First-principles data

Q: What does HSEsol give for ordered In₀.₆Al₀.₄As in Imm2?
A: The computed smallest direct gap is 1.200 eV.

Q: What does DFT (PBE) give for ordered In₀.₅Ga₀.₅N in P3m1 ((0001)-plane biaxial strain: -1%)?
A: The computed smallest direct gap is 0.390 eV.
When In0.5Ga0.5N (alloy, wurtzite, P63mc) is measured, the band gap is 1.75 eV (film, 295 K, optical absorption).

Q: What does HSE06 hybrid DFT give for Cu2ZnGeTe4 in I-42m (+1% biaxial strain in the (001) plane)?
A: The computed smallest direct gap is 0.399 eV.

Q: What does r2SCAN meta-GGA give for Al2NP in P3m1 (at 5 GPa)?
A: The computed smallest direct gap is 0.178 eV.

Q: What does r2SCAN+D3(BJ) give for 2H-AlN (-0.8% [11-20] uniaxial strain)?
A: The computed smallest direct gap is 4.920 eV.
Experiment gives unstrained AlN (wurtzite, P63mc) a band gap of 6.2 eV (298 K).

Q: What does LAK give for InGa₂P₂As in Imm2?
A: The computed smallest direct gap is 1.695 eV.

Task: estimate the HSE06@PBE result for Ba₂Ta₂O₇ in Imma ((010)-plane biaxial strain: +2.25%).
Answer: computed smallest direct gap 5.068 eV

Q: What does r2SCAN+SOC give for orthorhombic PbBr₂?
A: The computed smallest direct gap is 2.967 eV.
In the lab, it shows an optical gap of 3.97 eV (8 K, polarized reflectance).

Q: What does r2SCAN meta-GGA give for Y₄MgZnS₈ in F-43m (+0.75% [111] uniaxial strain)?
A: The computed smallest direct gap is 1.595 eV.

Q: What does PBE0@PBE give for Y₂InGaO₆ in R3 (at 16 GPa)?
A: The computed smallest direct gap is 5.668 eV.

Task: estimate the DFT (PBE) result for Ni₂OS in R-3m (remark: doubtful: the gap is so narrow that the bands may be crossed or inverted).
Answer: computed smallest direct gap 0.440 eV

Task: estimate the DFT (PBE) result for ordered AlP₀.₂₅As₀.₇₅ in Pmm2.
Answer: computed smallest direct gap 1.407 eV

Task: estimate the HSE06 hybrid DFT result for 1T-SnSe2 in P-3m1 (at 3 GPa).
Answer: computed smallest direct gap 1.697 eV
When SnSe2 (P-3m1) at ambient pressure is measured, the smallest direct gap is 1.62 eV (optical measurement).

Task: estimate the PBE0 result for ordered Ga₁.₅In₀.₅O₃ in R3.
Answer: computed smallest direct gap 4.356 eV
Measurements on Ga1.5In0.5O3 (alloy, monoclinic beta-Ga2O3 type (dominant), C2/m) find a band gap of 4.55 eV (film).

Task: estimate the DFT-LDA result for LiBeSb in P63/mmc.
Answer: computed smallest direct gap 1.459 eV

Task: estimate the HSEsol result for Ba2ZrTiO6 in P4mm (started as Cm).
Answer: computed smallest direct gap 3.839 eV